DFT results

Formula  Symmetry  System  Method  K0 [GPa]  measured
Sr2ZrIrO6  P4/mmm  -  SevenNet-0 (machine-learned potential)  152  -
Pd₃Fe  Pm-3m, #221  cell parameters taken from Ni₃Fe  DFT-PBEsol  682  Pd3Fe (atomically ordered cubic (Cu3Au type), Pm-3m): bulk modulus 188 GPa (single crystal, high-pressure single-crystal neutron diffraction)
CsCl-type MgPd  Pm-3m  -  PET-MAD-S 1.6 (machine-learned potential)  92  -
hexagonal diamond Sn  -  -  optB86b-vdW  40  Sn (I41/amd): bulk modulus 53 GPa
Ga₂PSb  P3m1, #156  cell parameters taken from In₂PSb  PET-OMAD-S (machine-learned potential)  19  -
wurtzite ZnS  P63mc  -  DFT-PBE  69  bulk modulus 76 GPa (single crystal)
InGaSe₃  R32, #155  -  MACE-MPA-0 (machine-learned potential)  59  -
zinc blende HgSe  F-43m, #216  -  DFT-PBEsol  51  bulk modulus 50 GPa
BaSnZr₂O₆  Pmm2, #25  -  SevenNet-0 (machine-learned potential)  113  -
Hf₄ZrN₅  I4/mmm, #139  -  PET-MAD-S 1.6 (machine-learned potential)  225  -
β-HGaO₂  -  -  PET-OMAD-S (machine-learned potential)  155  -
TaHfC2  P-6m2  -  PET-OMat-S (machine-learned potential)  218  -
TiC  Fm-3m, #225  cell parameters taken from VC  DFT (r2SCAN)  426  unstrained TiC (rock-salt, Fm-3m): bulk modulus 242.2 GPa
cuprite Cu₂O  -  -  DFT (r2SCAN)  126  bulk modulus 105 GPa
theta-TaN  P-6m2, #187  -  DFT-PBEsol  366  bulk modulus 351 GPa (powder, in situ high-pressure X-ray diffraction)
Hg₂SeS  P-4m2, #115  -  Stillinger-Weber (force field)  59  -